First-principles data

r2SCAN+rVV10 predicts that La6Sn3O2 (I4/mmm) has a bulk modulus K of 64 GPa. r2SCAN gives Zr₃InN (Cmcm) a bulk modulus K of 134 GPa. r2SCAN predicts that NiNbO₄ (C2/m) has a bulk modulus K of 171 GPa. r2SCAN+rVV10 predicts that CdC6H9N9·3H2O (Cc) has a bulk modulus K of 26 GPa. r2SCAN predicts that Nb₁₅IrC₈ (Cm) has a bulk modulus K of 233 GPa. r2SCAN gives triclinic WO₃ a bulk modulus K of 42 GPa. When WO3 (P21/c) is measured, the bulk modulus is 27 GPa. r2SCAN predicts that W31Sn (Fm-3m) has a bulk modulus K of 313 GPa. PBEsol gives Zr₄Co₂In₅ (P2/m) a bulk modulus K of 104 GPa. r2SCAN+U gives rhombohedral BiFeO₃ (R3c) a bulk modulus K of 112 GPa. When BiFeO3 (R3c) is measured, the bulk modulus is 100 GPa (powder, synchrotron XRD in a diamond anvil cell at room temperature). r2SCAN+U+rVV10 predicts that trirutile Bi₂MgO₆ has a bulk modulus K of 147 GPa. r2SCAN predicts that CsYMo₂O₈ (P2/c) has a bulk modulus K of 39 GPa. r2SCAN+rVV10 gives C₅H₃O₅N₃ (Pna2₁) a bulk modulus K of 17 GPa. r2SCAN gives LaBN₂ (P1̄) a bulk modulus K of 128 GPa. r2SCAN gives ScTi₂N₃ (P3̄m1) a bulk modulus K of 267 GPa. r2SCAN predicts that rhombohedral B₁₃C₂ has a bulk modulus K of 229 GPa. Measurements on it find a bulk modulus of 239 GPa (trigonal boron carbide, ordered, single crystal, 293 K, single-crystal XRD in diamond anvil cell). r2SCAN gives Pm3Si5 (Fdd2) a bulk modulus K of 85 GPa. r2SCAN gives γ-Bi₂Sn₂O₇ a bulk modulus K of 175 GPa. r2SCAN gives Ag8Hg4NiGe3O16 (P1) a bulk modulus K of 71 GPa. r2SCAN gives rock salt HoTe a bulk modulus K of 71 GPa. PBEsol predicts that gittinsite (CaZrSi₂O₇) has a bulk modulus K of 141 GPa. r2SCAN gives Cu₇GaAl₄ (P1̄) a bulk modulus K of 138 GPa. r2SCAN predicts that SrHf(BO₃)₂ (R3̄) has a bulk modulus K of 112 GPa. r2SCAN predicts that Cu₂HgSnSeS₃ (Cm) has a bulk modulus K of 68 GPa. r2SCAN predicts that CaLa₅S₈ (I4̄) has a bulk modulus K of 72 GPa.